Computed values

Formula & Symmetry & System & measured & Theory & Remark & Result \\
\hline
Bi2O3 & R-3c & on the lattice of Tl2O3 & - & SevenNet-0 (machine-learned potential) & - & frequency of the lowest Γ-point optical mode (negative values denote imaginary frequencies) -47.36 1/cm \\
VPtS$_2$Se$_2$ & - & 2D form, on the lattice of SnPtS2Se2 & - & PBE & doubtful & DOS within ~0.2 eV of E$_F$ 0.400 states/eV per atom; spin polarization P close to the Fermi level 87.76 % \\
Ti$_2$CrMoAl$_{12}$ & P4/mmm & - & - & MACE-MPA-0 (machine-learned potential) & - & volume 15 Å^3/atom \\
α-GeTe & R3m & -0.75% biaxial strain in the (0001) plane & - & revPBE & - & frequency of the lowest Γ-point optical mode (negative values denote imaginary frequencies) 126.3 1/cm \\
Tl3ClBr2 & P-6m2 & - & - & WC & - & CBM effective mass 0.28 m₀ \\
ZrHfH$_2$ & Pmm2 & - & - & PET-OMat-S (machine-learned potential) & - & arithmetic mean of the Voigt and Reuss shear moduli 20.99 GPa; E$_{Hill}$ 59.41 GPa \\
V2Se5 & I4/mmm & at 2 GPa & - & r²SCAN & - & DOS within ~0.2 eV of E$_F$ 0.670 states/eV per atom \\
CaPbTi$_2$O$_6$ & P4/mmm & at 2 GPa & - & PBEsol & - & relative change in volume ΔV/V$_0$ -1.018 % \\
LaRhAs & I4$_1$md & +1.5% uniaxial strain along [110] & unstrained LaRhAs (I41md): volume 21.84 Å³/atom (diffraction) & r²SCAN & - & volume 22 Å^3/atom \\
BaSc2Si2O8 & P-3 & - & - & rigid-ion Morse (force field) & doubtful: it relaxed to a cell whose proportions differ from the given one's by over 8% & compression modulus 61 GPa \\
LaIr3Si2 & P6/mmm & on the lattice of LaIr3Ge2 & - & PBEsol & - & ⟨d$_{NN}$⟩ 2.627 angstrom; mean bond length between the Si site and its 6 nearest neighbours 2.502 angstrom \\
NbW2MoSe8 & P3m1 & -2.4% biaxial strain in the (0001) plane & - & PBE+D3(BJ) & doubtful & DOS within ~0.4 eV of E$_F$ 0.246 states/eV per atom \\